* strontium hydride [#194]: r²SCAN density 3.58 g/cm³, energy above competing phases 45 meV/atom, cohesive energy 2.77 eV/atom; vs experiment: SrH2 (Pnma): cohesive energy 2.69 eV per atom; SrH2 (orthorhombic, Pnma): density 3.26 g/cm³
* NiPdS2 [#115]: r²SCAN volume 17.2 Å³/atom
* La2TeS3 [Pma2]: r²SCAN+rVV10 theoretical band gap 0.00 eV
* IrNi2Si [#74]: r²SCAN theoretical band gap 0.00 eV
* F4Na2Pb [#227]: r²SCAN net moment 0.00 μB/atom
* DyPPt [#187]: PBE (remark: 4f moments left out) net moment 0.00 μB/atom
* thallium metaphosphate [#114]: r²SCAN+rVV10 energy of formation -2.01 eV/atom
* B4Co2NbTa [#26]: r²SCAN theoretical band gap 0.00 eV
* NaRh2H7 [Cmmm], double counting: fixed, kelvin: 600: PBEsol+DMFT at 600 K with a fixed double counting, paramagnetic paramagnet's gap by DMFT 0.0 eV, mass enhancement by DMFT 1.1, electronic heat capacity coefficient γ by DMFT, per formula unit 3.2 mJ/(mol K²), paramagnet's largest lasting local moment along one axis by DMFT 0.1 μB, largest instantaneous local moment along one axis by DMFT 1.12 μB
* lithium iron(III) oxide [#33]: r²SCAN+U density 3.56 g/cm³; vs experiment: LiFeO2 (cubic, Fm-3m): density 4.368 g/cm³ (single crystal)
* Ni5O12W2 [#162]: r²SCAN+U largest atomic moment 1.70 μB, magnetisation 0.00 T, lead of parallel spins over the best other order -9.7 meV per magnetic atom
* kyawthuite (bismuth antimonate): PBE volume 13.9 Å³/atom; vs experiment: volume 12.86 Å³/atom (293 K, diffraction)
* CoLi2O2 [#115]: r²SCAN net moment 0.00 μB/atom
* half-Heusler AuMgSn: PBE energy of formation -0.45 eV/atom
* F5H3Si2 [#160]: r²SCAN+D4 net moment 0.00 μB/atom
* PaAsTe [I4/mmm]: r²SCAN+rVV10 bulk modulus 84 GPa
* vanadia [#80]: r²SCAN density 1.85 g/cm³, energy above competing phases 56 meV/atom, cohesive energy 5.78 eV/atom; vs experiment: V2O5 (Pmmn): density 3.357 g/cm³, cohesive energy 5.6292 eV per atom (0 K)
* erbium(III) iodide [#148]: rev-vdW-DF2 volume 41.0 Å³/atom
* BeCs2O8Ti3 [#115], temperature: 1200: PET-MAD, by classical dynamics at 300 K linear thermal expansion at 300 K in dynamics under a universal potential 8.4 10⁻⁶/K
* La2Ni3Si5 [#72]: r²SCAN shear modulus 80.1 GPa, Young's modulus 199 GPa
* Ag2F6Ni [#14]: a test of r²SCAN's magnetic order (no splitting calculated) mean altermagnetic splitting in HSE06 0.000 eV
* BaMgO4Ti [#82]: HSE06 theoretical band gap 6.08 eV
* ilmenite-type manganese metastannate [#148]: PBE volume 12.4 Å³/atom; vs experiment: volume 12.02 Å³/atom (diffraction)
* SbTe2Ti2 [#164]: r²SCAN+D4 net moment 0.00 μB/atom